We ran r2SCAN on tetragonal ordered RbBr0.5I0.5 (space group #123) (on the lattice of Cs2BrI) and found that its calculated smallest valence-to-conduction band gap at the same k-point is 3.735 eV.
We ran PBE+D3 on tetragonal CdAs2 (space group #98) (+3% biaxial strain in the (001) plane) (remark: doubtful: the gap is so narrow that the bands may be crossed or inverted) and found that its calculated smallest valence-to-conduction band gap at the same k-point is 0.675 eV.
When monoclinic LiSbSe2 (space group #8) (+3% biaxial strain in the (001) plane, other dimensions held) is calculated with LDA (remark: doubtful: the gap is so narrow that the bands may be crossed or inverted), the calculated smallest valence-to-conduction band gap at the same k-point is 0.151 eV.
When anatase TiO2 is calculated with revPBE, the calculated smallest valence-to-conduction band gap at the same k-point is 2.460 eV. Measurements on it find a smallest direct gap of 3.98 eV (anatase, experiment quoted from earlier work).
When orthorhombic ordered Mg0.25Zn0.75O (space group #38) is calculated with WC, the calculated smallest valence-to-conduction band gap at the same k-point is 1.104 eV. Measurements on Mg0.25Zn0.75O (alloy, P63mc) find a band gap of 3.83 eV (film, optical absorption).
When tetragonal Li2BiSbO6 (space group #83) (at 12 GPa) is calculated with SCAN, the calculated smallest valence-to-conduction band gap at the same k-point is 1.131 eV.
When BaSrHfZrO6 (space group P2/m) (at 6 GPa) is calculated with HSE06@PBE, the calculated smallest valence-to-conduction band gap at the same k-point is 5.396 eV.
When cubic Li2Te (space group #225) (at 4 GPa) is calculated with GW (G0W0 from PBE), the calculated smallest valence-to-conduction band gap at the same k-point is 5.098 eV.